{"formula": "orthorhombic Y3Si5N9O", "sg": "Pbcm", "xc": "HSE06", "atomic volume [A^3/atom]": 11.8, "experimental value": "volume 11.82 Å³/atom (150 K, diffraction)"}
{"formula": "orthorhombic Ba2CuPd3Zn4", "sg": "C222", "case": "under uniaxial strain of +1% in the [100] direction", "xc": "r2SCAN", "atomic volume [A^3/atom]": 20.9}
{"formula": "monoclinic HfAu4Zn", "sg": "C2/m", "xc": "GAM", "atomic volume [A^3/atom]": 18.4}
{"formula": "tetragonal Sc3Cd2In", "sg": "P4/mmm", "case": "biaxial ε∥ = +1.2%, (100) plane", "xc": "PBEsol", "atomic volume [A^3/atom]": 21.5}
{"formula": "trigonal TiSnPtS6", "sg": "P3m1", "case": "biaxial ε∥ = +1.6%, (0001) plane", "xc": "r2SCAN+rVV10", "atomic volume [A^3/atom]": 20.9}
{"formula": "monoclinic ScZrFeGe2", "sg": "C2/m", "xc": "HSE03", "atomic volume [A^3/atom]": 16.8}
{"formula": "tetragonal RbMnP", "sg": "P4/nmm", "xc": "rev-vdW-DF2", "remark": "doubtful: this method may have relaxed the cell to another structure than the given one", "atomic volume [A^3/atom]": 28.2}
{"formula": "tetragonal bismuth oxyselenide", "sg": "I4/mmm", "case": "under uniaxial strain of +0.75% in the [100] direction", "xc": "LDA", "atomic volume [A^3/atom]": 18.2, "experimental value": "unstrained Bi2O2Se (I4/mmm): volume 18.49 Å³/atom (diffraction)"}